N₂Po₂U₃ [I4/mmm] by PBE => volume 22.7 Å^3/atom
Ga₃LaRh₂ [P6/mmm] by PBE => volume 18.3 Å^3/atom
YFe4Co [P-6m2] by r²SCAN => volume 14.7 Å^3/atom
PSU [P4/nmm] by PBEsol => volume 17.8 Å^3/atom; vs observed: volume 19.34 Å³/atom (diffraction)